Simulation summary

Formula & Symmetry & Theory & Remark & Result & experiment \\
\hline
CrB-type BV & - & DFT-PBEsol & - & ΔEf -0.91 eV/atom & formation enthalpy = -138.49 kJ/mol (298 K) \\
orthorhombic GeMg2N4Pb & Pmn21 & DFT-r2SCAN & - & electron effective mass 0.16 mₑ & - \\
tetragonal P2Ru2Sc & I4/mmm & DFT-r2SCAN & - & mean density of states in a window of roughly ±0.2 eV centred on EF 0.362 states/eV per atom; unscreened plasma energy averaged over polarisation directions 4.412 eV; ωp (basal plane) 3.899 eV; c-axis Drude plasma frequency 5.291 eV; direction-averaged resistivity scaling figure of merit (ρ0λ) 15.06 10⁻¹⁶ Ω m²; in-plane ρ0 × λ (⊥ c) 17.97 10⁻¹⁶ Ω m² & - \\
orthorhombic Mg5S3SeTe & Imm2 & DFT-r2SCAN & without LO-TO splitting & top zone-centre optical mode 381 1/cm & - \\
trigonal Mo4W5 & P-3m1 & DFT-HSE06 & - & V/N 15.6 Å³ per atom & - \\
orthorhombic MnSbSnSr & Cmcm & DFT-PBEsol & - & bulk elastic modulus 53 GPa & - \\
double perovskite Ba2MgMoO6 & - & DFT-HSE06 & - & computed energy band gap 3.57 eV & band gap = 2.7 eV (powder, diffuse reflectance) \\
Ca3MgTe4 & Pm-3m & TM & - & V/N 30.5 Å³ per atom & - \\